Calculated properties

[DFT-PBEsol] Ti3Ta3Al2C4 (space group P3m1, #156), biaxial ε∥ = -0.5%, (10-10) plane: theoretical VBM–CBM gap = 0.0 eV
[HSEsol] BaSrO2 (space group R-3m), -4.5% biaxial strain in the (0001) plane: theoretical VBM–CBM gap = 3.8 eV
[DFT-PBEsol] GeSi3O8 (space group C2/m), +2% uniaxial strain along [001]: theoretical VBM–CBM gap = 3.7 eV
[hybrid DFT (HSE06)] Sc2GaN3 (space group P-3m1, #164), in the Sc2AlN3 lattice: theoretical VBM–CBM gap = 1.9 eV
[rSCAN] α-quartz germanium dioxide (space group P3121, #152): theoretical VBM–CBM gap = 4.1 eV; vs lab value: band gap 6.6 eV (hexagonal, quartz type)
[HSE06@PBE] ordered W0.5Mo0.5O3, two-dimensional crystal, +1.2% uniaxial strain along the shortest lattice vector: theoretical VBM–CBM gap = 2.7 eV
[PBE+D3(BJ)] ordered Ga0.75Al0.25N (space group P3m1, #156), under biaxial strain of +2.4% in the (10-10) plane, other dimensions fixed: theoretical VBM–CBM gap = 2.0 eV; vs lab value: Ga0.75Al0.25N (alloy, amorphous): optical gap 4.1 eV (film, from transmission cutoff near 300 nm, UV-visible transmission)
[DFT-PBE] PbGe5Si10 (space group P1): theoretical VBM–CBM gap = 0.3 eV
[AM05] Ti3MoCN (space group Imm2), +3% uniaxial strain along [010], other dimensions held: theoretical VBM–CBM gap = 0.0 eV
[DFT-PBEsol] Nb2CuAl (space group Pmmm), +2% biaxial strain in the (001) plane, other dimensions held: theoretical VBM–CBM gap = 0.0 eV
[DFT-PBE] ordered Hf0.5Zr0.5TaS4 (space group P2/m, #10): theoretical VBM–CBM gap = 0.0 eV
[rev-vdW-DF2] TiWAl2 (space group Pmmm, #47), shear strain of +6.75% between the [001] and [010] directions: theoretical VBM–CBM gap = 0.0 eV
[PBEsol0] LaBiSc2O6 (space group P-3m1, #164), in the LaYSc2O6 lattice: theoretical VBM–CBM gap = 3.0 eV
[WC] rhombohedral BaTiO3 (space group R3m): theoretical VBM–CBM gap = 2.3 eV; vs lab value: BaTiO3 (tetragonal, P4mm): band gap 3.2 eV
[DFT-PBE] MnZnOS (space group P3m1, #156), [0001] axis strained uniaxially by -0.75% (remark: doubtful: the gap is so narrow that the bands may be crossed or inverted): theoretical VBM–CBM gap = 0.1 eV
[HSE06@PBE] ordered Zn0.5Hg0.5S0.75Se0.25 (space group Pmm2, #25), [100] axis strained uniaxially by -0.8%: theoretical VBM–CBM gap = 1.2 eV
[DFT (LDA)] Sc4InGaN6 (space group Pm): theoretical VBM–CBM gap = 0.9 eV
[hybrid DFT (HSE06)] BiMnSe3 (space group C2/m, #12): theoretical VBM–CBM gap = 0.0 eV
[PBE+D3] In6PAs3Sb2 (space group P3m1), -3.6% biaxial strain in the (0001) plane, other dimensions held: theoretical VBM–CBM gap = 0.0 eV
[GW (G0W0@PBE)] perovskite potassium zinc fluoride (space group Pm-3m, #221): theoretical VBM–CBM gap = 7.3 eV
[PBE0@PBE] magnesium germanium nitride (space group R3m, #160), biaxial ε∥ = -0.75%, (0001) plane: theoretical VBM–CBM gap = 2.2 eV; vs lab value: MgGeN2 (Pna21): band gap 4.28 eV (film, optical transmittance)
[hybrid DFT (HSE06)] ordered In0.8Ga0.2As (space group Imm2, #44): theoretical VBM–CBM gap = 0.5 eV; vs lab value: In0.8Ga0.2As (alloy, zinc blende, F-43m): band gap 0.52 eV (film, 300 K, photoluminescence)
[GLLB-SC] tin diselenide (space group Ibam, #72): theoretical VBM–CBM gap = 1.9 eV; vs lab value: SnSe2 (1T layered hexagonal (trigonal), P-3m1): band gap 1.0 eV (optical absorption)
[PBE0] ordered ScGa0.5Al0.5O3 (space group R3, #146): theoretical VBM–CBM gap = 6.9 eV